Calculated properties

BiTeCl (P63mc)
functional: r2SCAN-L
volume per atom: 35 A^3/atom

Bi₃O₄Cl (C2/c, no. 15), r2SCAN-optimized structure
functional: HLE17
theoretical min. direct gap: 3.38 eV

IrSn₂ (Fm3̄m, no. 225)
functional: HSE06, corrected for spin-orbit coupling
ΔEf: -0.4 eV per atom

titanium(III) oxide chloride (TiOCl) (Pmmn, no. 59)
functional: LAK
Ti spin magnetic moment ms: 0.67 μB

Ba₄Ag₃Ge₂₀ (Pm3̄n, no. 223)
functional: vdW-DF-cx
volume per atom: 24 A^3/atom
expt.: volume = 23.59 Å³/atom (diffraction)

B2 YCu
functional: PBE0
volume per atom: 21 A^3/atom

galena (lead monosulfide)
functional: r2SCAN+rVV10
shear modulus (isotropic average): 33.1 GPa
polycrystalline elastic modulus E: 84.2 GPa
isotropic Poisson's ratio: 0.269
stiffness matrix element C11: 149 GPa
stiffness matrix element C12: 16.7 GPa
stiffness matrix element C13: 16.7 GPa
expt.: shear modulus = 32.6 GPa (galena, isotropic mean value for mineral), Young's modulus = 68.95 GPa (polycrystal, PECS sintered, resonant ultrasound spectroscopy), Poisson's ratio = 0.28 (300 K, ultrasonic pulse-echo), C11 = 127 GPa (galena, single crystal, 298 K), C12 = 29.8 GPa (galena, single crystal, 298 K)

antimony dioxide (SbO₂) (Pna2₁, no. 33)
functional: hybrid DFT (HSE06)
theoretical electronic band gap: 3.3 eV
expt.: band gap = 3.26 eV (powder, UV-vis absorption at room temperature)

rubidium tetrachloroaurate(III) (RbAuCl₄) (C2/c, no. 15), based on the r²SCAN-rVV10 crystal structure
functional: QSGW with the vertex
theoretical min. direct gap: 4.89 eV

double perovskite Ba₂EuSbO₆
functional: BLYP
magnetization M: 0.6 μ_B/atom

Ba₃Ta₂Se₉ (P2₁/c, no. 14)
functional: revPBE+D3
a: 7.262 Å
lattice parameter b: 12.211 Å
c lattice constant: 17.417 Å
β: 97.47 deg
expt.: a = 7.358, b = 12.374, c = 17.593 Å (monoclinic Ba3TM2Se9 type, 273 K, single-crystal XRD, on the paper's own axes)

Ga₂Sn₂S₅ (Pna2₁, no. 33), r2SCAN-optimized structure
functional: G0W0 from PBE
theoretical electronic band gap: 2.5 eV
expt.: Ga2Sn2S5 (orthorhombic): band gap = 2.14 eV

magnesium monoxide (MgO)
functional: r2SCANh
highest Γ-point phonon frequency including LO-TO splitting: 731 cm^-1
longitudinal-optical (LO) phonon frequency at the Brillouin zone center: 731 cm^-1
expt.: zone-centre LO phonon = 743 cm⁻¹

pentasilver orthoperiodate (Ag₅IO₆) (R3̄c, no. 167)
functional: HSEsol
ΔEf: -0.2 eV per atom

Gd(NO₃)(OH)₂ (P2₁, no. 4)
functional: rVV10
ΔEf: -1.6 eV per atom

karrooite (MgTi2O5) (Cmcm)
functional: r2SCAN+D3
theoretical min. direct gap: 3.32 eV
expt.: band gap = 3.6 eV (298 K)

InSb₂S₄Cl (C2/m, no. 12), based on the r²SCAN-rVV10 crystal structure
functional: G0W0 from PBE
theoretical min. direct gap: 2.26 eV
expt.: band gap = 1.8 eV (UV-vis diffuse reflectance)

CsTi₃Bi₅ (P6/mmm, no. 191)
functional: r2SCAN+D4
magnetization M: 0.0 μ_B/atom

Cs₃Cu₂I₅ (Pnma, no. 62), based on the r²SCAN-rVV10 crystal structure
functional: DD-RSH-CAM with spin-orbit coupling
theoretical min. direct gap: 5.28 eV
expt.: band gap = 3.8 eV (single crystal)

yttrium tetraboride (YB₄) (P4/mbm, no. 127)
functional: DFT (r2SCAN)
cohesive energy (Ec): 6.44 eV per atom

hcp thulium (P6₃/mmc, no. 194)
functional: BEEF-vdW
remark: 4f moments left out
magnetization M: 0.0 μ_B/atom
expt.: saturation moment per atom = 7.14 μB (low-temperature saturation magnetization)

antifluorite dilithium selenide
functional: BLYP
ΔEf: -1.4 eV per atom
expt.: formation enthalpy = -425.8 kJ/mol (electrochemistry and calorimetry)

Cs₂HgSn₃Se₈ (P2₁2₁2₁, no. 19)
functional: optB88-vdW
theoretical min. direct gap: 0.82 eV
expt.: band gap = 1.96 eV (orthorhombic)

D022 VPt₃ (I4/mmm, no. 139)
functional: AM05
a: 3.835 Å
c lattice constant: 7.778 Å
expt.: a = 3.861, c = 7.824 Å (diffraction)

tetragonal TiRh
functional: B3LYP
remark: in its own antiferromagnetic order
magnetization M: 0.0 μ_B/atom

gallium chloride (GaCl₃) (C2/m, no. 12)
functional: r2SCAN+rVV10
theoretical min. direct gap: 4.71 eV

SrBi2O6 (P-31m), on the r2SCAN structure
functional: G0W0 from r2SCAN
theoretical electronic band gap: 3.1 eV
expt.: band gap = 1.93 eV (PbSb2O6 type)

pyrite-type SiP2 (Pa-3)
functional: RPBE
volume per atom: 16 A^3/atom
expt.: volume = 15.36 Å³/atom (diffraction)

NaAsS₂ (P2₁/c, no. 14), r2SCAN-optimized structure
functional: B3LYP
remark: it relaxed far from the starting structure
theoretical electronic band gap: 2.5 eV
expt.: band gap = 2.23 eV

GGG (Gd₃Ga₅O₁₂) (Ia3̄d, no. 230)
functional: vdW-DF-cx
shear modulus (isotropic average): 80.0 GPa
polycrystalline elastic modulus E: 207 GPa
isotropic Poisson's ratio: 0.292
stiffness matrix element C11: 267 GPa
stiffness matrix element C12: 114 GPa
stiffness matrix element C13: 114 GPa
expt.: shear modulus = 88.3 GPa (garnet, 298 K, Hill average of single-crystal stiffnesses), Young's modulus = 222 GPa (garnet), Poisson's ratio = 0.282 (garnet, single crystal, 293 K, Hill average of single-crystal constants, adiabatic, ultrasonic pulse), C11 = 285.7 GPa (ultrasonic velocities), C12 = 116 GPa (garnet)

dilithium metasilicate (Li₂SiO₃) (Cmc2₁, no. 36), r2SCAN-optimized structure
functional: an optimally tuned hybrid
theoretical electronic band gap: 9.3 eV

SrIn₂As₂ (P6₃/mmc, no. 194)
functional: DFT (PBEsol)
ΔEf: -0.6 eV per atom